1. Cr3TaS8 [P-6m2]: r2SCAN ΔH_f -0.79 eV per atom
2. AgSbTe [P-3m1]: r2SCAN+rVV10 atomic volume 27.9 Å^3/atom
3. 3R-CuAlO2: r2SCAN+U bulk modulus B 185 GPa [observed: bulk modulus = 200 GPa (high-pressure X-ray diffraction)]
4. Be2Al6O11 [P-1]: HSE06 theoretical direct gap E_g^dir 8.03 eV
5. MnAl2Te4 [P-3m1]: r2SCAN+rVV10 energy gain of the lowest magnetic state found (collinear or noncollinear) over the trial's own order 1.5 meV per magnetic atom, energy gain of noncollinear order at fixed geometry 0.0 meV per magnetic atom, E(lowest collinear) − E(noncollinear) 0.0 meV per magnetic atom, energy gain of noncoplanar order over the lowest coplanar or collinear state 0.0 meV per magnetic atom, stabilization energy of the lowest collinear or noncollinear state relative to the ferromagnet 18 meV per magnetic atom, magnetisation with non-collinear order allowed 0.00 T
6. MnFe5 [P6/mmm], double counting: fixed, bands: r2scan, kelvin: 600: r2SCAN+DMFT at 600 K with a fixed double counting magnetic-ion contribution to the states at the poorer edge of the DMFT gap (0 if there is no gap or a wide band sets it) 0.00 %, mean persistent Mn moment (DMFT) 3.89 μB
7. ZrRh4Ir [P4/mmm], (113) face: r2SCAN WF 4.74 eV
8. ScMoF6 [Fm-3m]: r2SCAN magnetic moment per atom 0.00 Bohr magnetons per atom